First-principles data

Ag$_{3}$AuS$_{6}$ [P1]
functional: DFT-PBEsol
density: 5.942 g/cm³
mean distance to the nearest neighbour: 2.358 Å
lattice constant a: 5.108 Å
lattice constant b: 6.124 Å
lattice constant c: 7.424 Å
mean distance from the S site to its first shell of neighbours: 2.386 Å

SrCaO$_{2}$ [P$\bar{3}$m1], P$\bar{3}$m1 site ordering, fraction of unlike pairs = 25%
functional: MACE-MPA-0 (machine-learned potential)
volume: 15.9 Å³/atom

MnGaSn [I4/mmm], FM state
functional: DFT-r2SCAN
remark: doubtful
formation energy: -0.09 eV/atom

MgBe$_{2}$S$_{3}$ [Cc]
functional: MS-PBEl
volume: 17.1 Å³/atom

BaPb$_{5}$ZrO$_{8}$ [Immm]
functional: DFT-r2SCAN
volume: 18.5 Å³/atom

ZnSiO$_{3}$ [Cmcm]
functional: rigid-ion Morse (force field)
volume: 8.6 Å³/atom
observed: ZnSiO3 (C2/c): volume = 11.05 Å³/atom (diffraction)

U$_{2}$TlSe$_{6}$ [Immm], (001)-plane biaxial strain: +3.6%
functional: DFT-PBEsol
longest distance from U to its first shell of neighbours: 2.983 Å
strain normal to the (001) plane: -3.494 %

W2CoNiAl4 [P4mm]
functional: DFT-PBEsol
bulk modulus: 195 GPa

fcc Au, under uniaxial strain of -2.4% in the [110] direction
functional: MS1
volume: 16.8 Å³/atom
observed: unstrained Au (Fm-3m): volume = 16.88 Å³/atom (293 K, diffraction)

Ti$_{3}$Ni$_{3}$GeSi$_{2}$ [Imm2]
functional: DFT-PBEsol
hole mass (harmonic mean over directions): 1.067 m_e
median energy of the optical transitions: 2.545 eV

W$_{2}$CoPtSi$_{2}$ [R$\bar{3}$m]
functional: MACE-MPA-0 (machine-learned potential)
remark: doubtful: it relaxed to a cell whose proportions differ from the given one's by over 8%
formation energy: 0.34 eV/atom

FeCo$_{3}$Zn$_{4}$ [P4/mmm], (001)-plane biaxial strain: +1.5%
functional: DFT-PBEsol
magnetic moment: 0.66 μB/atom